Computed values

[MACE-MPA-0 (machine-learned potential)] tetragonal YNi2SiP [I4mm] (remark: without LO-TO splitting): highest-frequency Γ mode without LO–TO splitting = 372 cm-1
[PBEsol] monoclinic Sc4FeGa [C2/c] (remark: without LO-TO splitting): highest-frequency Γ mode without LO–TO splitting = 277 cm-1
[PBEsol] tetragonal TiTa2Mo3 [P4/mmm] (remark: without LO-TO splitting): highest-frequency Γ mode without LO–TO splitting = 273 cm-1
[SevenNet-0 (machine-learned potential)] orthorhombic In2Al3P2As3 [Imm2] (remark: without LO-TO splitting): highest-frequency Γ mode without LO–TO splitting = 382 cm-1
[SevenNet-l3i5 (machine-learned potential)] tetragonal MgTa4Rh5 [P4/mmm] (remark: without LO-TO splitting): highest-frequency Γ mode without LO–TO splitting = 218 cm-1
[PBEsol] tetragonal V2Co2Zn [P4/mbm] (remark: without LO-TO splitting): highest-frequency Γ mode without LO–TO splitting = 329 cm-1
[PET-OMat-S (machine-learned potential)] Mn2FeSn [F-43m] (remark: without LO-TO splitting): highest-frequency Γ mode without LO–TO splitting = 251 cm-1
[rVV10] monoclinic Sb2SeTe2 [P2_1/m] (remark: without LO-TO splitting): highest-frequency Γ mode without LO–TO splitting = 169 cm-1 [experimental value: Sb2SeTe2 (rhombohedral tetradymite-type, R-3m): highest zone-centre phonon 168 cm⁻¹ (300 K, polarised micro-Raman)]